Calculations on rhombohedral NbCo3NiAg (R3m) (pressurized to 4 GPa) with PBEsol+DMFT yield a largest screened d-shell local moment in the paramagnetic phase of 0.505 μ_B, a largest instantaneous d-shell moment m_inst of 1.767 μ_B and a QP mass enhancement of 1.829. Calculations on rhombohedral Pb4SrTe5 (R-3m) with r²SCAN yield a me* of 0.20 m₀. Calculations on CaO (Pm-3m) with AM05 yield a hole effective mass (harmonic mean over directions) of 0.704 m₀. Calculations on rock-salt NiO ((001) plane strained biaxially by -0.8%) with r²SCAN (remark: not the ground state; without LO-TO splitting) yield a highest Γ-point phonon frequency of 296 cm⁻¹. Experiment gives NiO (Fm-3m) a highest zone-centre phonon of 399 cm⁻¹ (at room temperature, by infrared reflectivity, on a single crystal). With r²SCAN, we obtain for MgAs2O6 (P-31m) an elastic stiffness c33 of 201.1 GPa, an elastic stiffness c44 of 65.11 GPa, a Voigt-Reuss-Hill Poisson ratio ν_VRH of 0.251, a polycrystalline longitudinal sound velocity of 7.467 km s⁻¹, a transverse sound velocity vt of the polycrystalline aggregate of 4.305 km s⁻¹ and an elastic-constant Debye temperature TD of 661.9 K. With r²SCAN, we obtain for monoclinic NaAuTe2 (C2/m) ((001) plane strained biaxially by -1%) a mean atomic volume of 31.3 Å3/atom. Calculations on monoclinic Hf4SnSSe9 (Cm) with rev-vdW-DF2 yield a heat of formation of -1.15 eV atom⁻¹. Calculations on cubic LaPd4Zn (F-43m) with GGA-PBEsol yield an electronic density of states near the Fermi level (within about 0.2 eV) of 0.392 states/eV per atom and a ΔE relative to Cmmm of 113.3 meV atom⁻¹. With RS-DDH, we obtain for ScBr2I (C2/m) (-2.4% biaxial strain in the (001) plane) a calculated band-gap energy of 4.09 eV. Calculations on Hf3TaAl2C2 (P-3m1) (P-3m1 order with 17% unlike pairs) with HSE06 (remark: doubtful: it includes the strain energy of another functional's geometry) yield a total-energy difference E − E(ordered P3m1) of 0.587 meV atom⁻¹. With LDA, we obtain for CsSrBi (P4/nmm) a lowest zone-center optical phonon frequency (negative if imaginary) of 32.94 cm⁻¹. With MACE-MPA-0 (machine-learned potential), we obtain for AgZn5 (Cmmm) (-1.5% uniaxial strain along [010]) a mean atomic volume of 15.2 Å3/atom. Calculations on C10H10Cl4N2Pt (C2/m) with rVV10 yield a lowest zone-center optical phonon frequency (negative if imaginary) of 40.87 cm⁻¹. Calculations on tetragonal CuPS3 (P42/mnm) with r²SCAN yield a heat of formation of -0.33 eV atom⁻¹. Calculations on a sheet of WMoS3Se (-2% uniaxial strain in its plane, at right angles to a shortest lattice vector) with r²SCAN (remark: without LO-TO splitting) yield a highest Γ-point phonon frequency of 447 cm⁻¹. Calculations on Hg3S2Se (P-4m2) (P-4m2 order with 44% unlike pairs) with PET-OMat-S (machine-learned potential) yield a mean atomic volume of 28.2 Å3/atom. With HSE06, we obtain for monoclinic SrCaSCl2 (P2/m) (remark: doubtful: it includes the strain energy of another functional's geometry) a heat of formation of -2.44 eV atom⁻¹. Calculations on C4H4TlI3N2 (P-1) (-1.5% uniaxial strain along [010]) with HSE06+D3(BJ) (remark: doubtful) yield a hole effective mass (harmonic mean over directions) of 2.611 m₀. Calculations on tetragonal Y4LuP5 (I4/m) ((001) plane strained biaxially by +3%) with GGA-PBEsol yield an electronic density of states near the Fermi level (within about 0.2 eV) of 0.112 states/eV per atom, a strain energy per atom of 26.36 meV atom⁻¹ and a direction-averaged in-plane stress σip (positive for tension) of 6.083 GPa. Calculations on orthorhombic ZrSPo (Pnma) (+3% [100] uniaxial strain) with rVV10 yield a mean atomic volume of 29.3 Å3/atom. Calculations on InGaTeS (R3m) (Cm order with 100% unlike pairs) with HSE06+D3 yield a calculated band-gap energy of 1.32 eV. Calculations on monoclinic Sr3WS6 (C2/m) with HSE06 yield a lattice parameter a of 11.92 Å, a unit-cell parameter b of 7.066 Å, a unit-cell parameter c of 7.197 Å, a density ρ of 4.147 g/cc, a mean nearest-neighbor separation of 2.548 Å and a cell angle beta (conventional cell) of 122.4 degrees. With LAK, we obtain for monoclinic YAgS2 (C2/m) a hole effective mass (harmonic mean over directions) of 0.475 m₀. Calculations on rhombohedral Ni2RhAl4 (R-3m) with GGA-PBEsol yield a B0 of 154 GPa. Calculations on monoclinic TaMn2S6 (C2/m) (AFM stacking of FM (010) layers) with rev-vdW-DF2 yield a mean atomic volume of 17.7 Å3/atom. With HSE06, we obtain for rhombohedral Pd3Ni3Ag2AuGa6 (R3) an electronic density of states near the Fermi level (within about 0.4 eV) of 0.364 states/eV per atom. With GGA-PBEsol, we obtain for hexagonal Tb2O3 ((0001) plane strained biaxially by -1%) (remark: doubtful: the cells may be in different spin or electronic states, so their differences needn't come from the stated change) an electronic density of states near the Fermi level (within about 0.2 eV) of 2.457 states/eV per atom and a strain energy per atom of 0.766 meV atom⁻¹. Calculations on hexagonal Nb5Ta (P-62m) with WC yield an electronic density of states near the Fermi level (within about 0.2 eV) of 1.375 states/eV per atom. With GGA-PBEsol, we obtain for tetragonal TaRu2Ni3Al4 (P4mm) a heat of formation of -0.59 eV atom⁻¹. With GFN1-xTB (tight binding), we obtain for orthorhombic Ga3AlNP3 (Pmm2) a B0 of 73 GPa. With r2SCAN+rVV10, we obtain for orthorhombic Ga2Se3 (Pnma) a density ρ of 4.837 g/cc, a mean nearest-neighbor separation of 2.398 Å, a lattice parameter a of 13.69 Å, a unit-cell parameter b of 3.689 Å, a unit-cell parameter c of 10.23 Å and an average Ga-site bond length (first coordination sphere) of 2.495 Å. With SevenNet-l3i5 (machine-learned potential), we obtain for cubic TiRh7 (Fm-3m) ((110) plane strained biaxially by -2%) a strain energy per atom of 15.36 meV atom⁻¹ and a direction-averaged in-plane stress σip (positive for tension) of -8.689 GPa.